GGA-PBEsol predicts that CHf2Sn (space group P63/mmc) (on the lattice of Nb2CSn) has an average nearest-neighbour interatomic distance of 2.393 Å and an average distance from the Hf site to its 3 nearest neighbors of 2.219 Å.

PET-OMat-S (machine-learned potential) predicts that TiMoVC2 (space group R3m) has a shear modulus (VRH average) of 116.0 GPa, a Hill-averaged Young's modulus of 297.1 GPa, a single-crystal elastic constant C11 of 427.3 GPa, a single-crystal elastic constant C12 of 112.0 GPa, a single-crystal elastic constant C13 of 139.5 GPa and a single-crystal elastic constant C33 of 391.1 GPa.

DFT-LDA predicts that AlB2-type B2V (space group P6/mmm) (at 15 GPa) has an atomic volume of 7 Å3/atom. As measured, B2V (P6/mmm) at ambient pressure has a volume of 7.93 Å³/atom (295 K, diffraction).

B3LYP gives zinc-blende AlP (space group F-43m) (-1% biaxial strain in the (001) plane) a computed electronic band gap of 3.0 eV. When unstrained AlP (F-43m) is measured, the band gap is 2.45 eV (300 K).